We ran PBEsol on zinc blende scandium nitride (F-43m, no. 216) and found that its volume is 14.2 A^3/atom. Measurements on ScN (Fm-3m) find a volume of 10.94 Å³/atom (diffraction). We ran PBEsol on Ba2ZrSnO6 (P4/mmm) (-2.4% biaxial strain in the (110) plane) and found that its volume is 13.8 A^3/atom. When HfW<sub>3</sub>C<sub>2</sub> (P6<sub>3</sub>/mmc, no. 194) (+2% biaxial strain in the (0001) plane) is calculated with LAK, the calculated electronic band gap is 0.00 eV. When SiC3 (Imm2) (+3% uniaxial strain along [100]) is calculated with PBE+D3(BJ), the calculated electronic band gap is 1.01 eV. When GeSi<sub>3</sub> (P3m1, no. 156) is calculated with PBE (remark: without LO-TO splitting), the top zone-centre optical mode is 481 cm^-1. When Si0.75Ge0.25 (diamond-type random alloy, Fd-3m) is measured, the highest zone-centre phonon is 502 cm⁻¹ (film, 300 K, Raman scattering). We ran r²SCAN on Sc<sub>4</sub>InN<sub>5</sub> (Immm, no. 71) and found that its incompressibility is 207 GPa. We ran PBE on Mg<sub>3</sub>In<sub>3</sub>Si<sub>2</sub> (Pm, no. 6) (-1.2% biaxial strain in the (001) plane) and found that its maximum distance from In to its first-shell neighbors is 3.581 angstrom and its lattice strain Δd/d<sub>0</sub> of the (001) planes is 1.120 %. We ran WC on BaPtGe (P-6m2) (on the lattice of BaPtSb) and found that its density of states N(E) averaged over approximately E<sub>F</sub> ± 0.2 eV is 0.907 states/eV per atom. When InGaSTe (Pm, no. 6) (+2.4% biaxial strain in the (001) plane) is calculated with r²SCAN, the harmonic mean of the directional hole effective masses is 1.081 mₑ. We ran PBE on CrSi2-type HfSn<sub>2</sub> (+1.2% biaxial strain in the (0001) plane) and found that its density of states N(E) averaged over approximately E<sub>F</sub> ± 0.2 eV is 0.426 states/eV per atom and its average in-plane stress (σ<sub>xx</sub> + σ<sub>yy</sub>)/2 (tensile > 0) is 2.251 GPa. When rutile VO2 (P42/mnm) (-1.2% biaxial strain in the (110) plane) is calculated with PBEsol (remark: doubtful), the elastic strain energy is 5.558 meV per atom. When MnNiP (P-62m, no. 189) is calculated with PBE+rVV10L, the magnetic moment per atom is 0.78 Bohr magnetons per atom.